| Crystal | Symmetry | Method | Remark | Result | expt. |
|---|---|---|---|---|---|
| Mn3Ti3O8 | P43212 | r2SCAN+U | the magnetic order is undecided | largest site-resolved magnetic moment 4.21 Bohr magnetons; saturation magnetisation μ_0M_s 0.22 T; FM stabilisation energy against the most favourable competing order -34 meV per magnetic atom | - |
| Ac2CoMnO6 | P4/mmm | r2SCAN+U | - | largest site-resolved magnetic moment 3.09 Bohr magnetons; saturation magnetisation μ_0M_s 0.57 T; magnitude of the spin polarization at the Fermi level 100 %; FM stabilisation energy against the most favourable competing order 33 meV per magnetic atom | - |
| NiCoO3 | R-3 | r2SCAN+rVV10 | - | largest site-resolved magnetic moment 1.15 Bohr magnetons; saturation magnetisation μ_0M_s 0.27 T; magnitude of the spin polarization at the Fermi level 100 % | - |
| ordered Cs0.5Na0.5RuO3 | P-31m | r2SCAN+rVV10 | - | largest site-resolved magnetic moment 1.37 Bohr magnetons; saturation magnetisation μ_0M_s 0.00 T | - |
| RbAg2F6 | Aea2 | DFT-r2SCAN | - | largest site-resolved magnetic moment 0.39 Bohr magnetons; saturation magnetisation μ_0M_s 0.00 T; FM stabilisation energy against the most favourable competing order -38 meV per magnetic atom | - |
| cubic CsFeO2 | - | DFT-r2SCAN | - | largest site-resolved magnetic moment 3.45 Bohr magnetons; saturation magnetisation μ_0M_s 0.00 T; FM stabilisation energy against the most favourable competing order -555 meV per magnetic atom | CsFeO2 (Pbca): ordered moment 3.9 μB (for Fe, neutron powder diffraction) |
| MnSeO4·H2O | C2/c | r2SCAN+U+rVV10 | - | largest site-resolved magnetic moment 4.22 Bohr magnetons; saturation magnetisation μ_0M_s 0.00 T; FM stabilisation energy against the most favourable competing order -8 meV per magnetic atom | - |
| UPt2B | P6222 | DFT-r2SCAN | - | largest site-resolved magnetic moment 2.41 Bohr magnetons; saturation magnetisation μ_0M_s 0.00 T; magnitude of the spin polarization at the Fermi level 0.0 %; FM stabilisation energy against the most favourable competing order -6 meV per magnetic atom | - |
| Li2MnSnSe4 | I-4 | r2SCAN+rVV10 | - | largest site-resolved magnetic moment 4.27 Bohr magnetons; saturation magnetisation μ_0M_s 0.00 T; FM stabilisation energy against the most favourable competing order -7 meV per magnetic atom | - |
| beta-manganese sulfide | F-43m | DFT-r2SCAN | - | largest site-resolved magnetic moment 4.12 Bohr magnetons; saturation magnetisation μ_0M_s 0.00 T; FM stabilisation energy against the most favourable competing order -195.2 meV per magnetic atom | ordered moment 5 μB (β, for Mn, 4.7 K) |
| Fe3Pt | Pm-3n | DFT-PBE | - | largest site-resolved magnetic moment 2.77 Bohr magnetons; saturation magnetisation μ_0M_s 1.92 T; magnitude of the spin polarization at the Fermi level 68 %; FM stabilisation energy against the most favourable competing order 145 meV per magnetic atom | Fe3Pt (Cu3Au (L1_2) type, ordered, Pm-3m): saturation moment per atom 2.2 μB (extrapolated to 0 K, magnetization); Fe3Pt (Pm-3m): ordered moment 2.7 μB (for Fe) |
| Na2CuCl4 | C2/m | DFT-r2SCAN | - | largest site-resolved magnetic moment 0.59 Bohr magnetons; saturation magnetisation μ_0M_s 0.00 T; FM stabilisation energy against the most favourable competing order -1 meV per magnetic atom | - |
| Gd2Au2Sn | P42/mnm | DFT-r2SCAN | the magnetic order is undecided | largest site-resolved magnetic moment 7.09 Bohr magnetons; saturation magnetisation μ_0M_s 0.01 T; magnitude of the spin polarization at the Fermi level 4 %; FM stabilisation energy against the most favourable competing order -3 meV per magnetic atom | - |
| α-technetium trichloride | - | r2SCAN+rVV10 | - | largest site-resolved magnetic moment 0.87 Bohr magnetons; saturation magnetisation μ_0M_s 0.00 T; FM stabilisation energy against the most favourable competing order -25 meV per magnetic atom | - |
| RbFe2Cl2F5 | Cmcm | r2SCAN+rVV10 | - | largest site-resolved magnetic moment 3.89 Bohr magnetons; saturation magnetisation μ_0M_s 0.00 T; FM stabilisation energy against the most favourable competing order -115.6 meV per magnetic atom | - |
| Cs2MgNiO4 | I-4 | r2SCAN+U | - | largest site-resolved magnetic moment 2.03 Bohr magnetons; saturation magnetisation μ_0M_s 0.32 T; FM stabilisation energy against the most favourable competing order 1 meV per magnetic atom | - |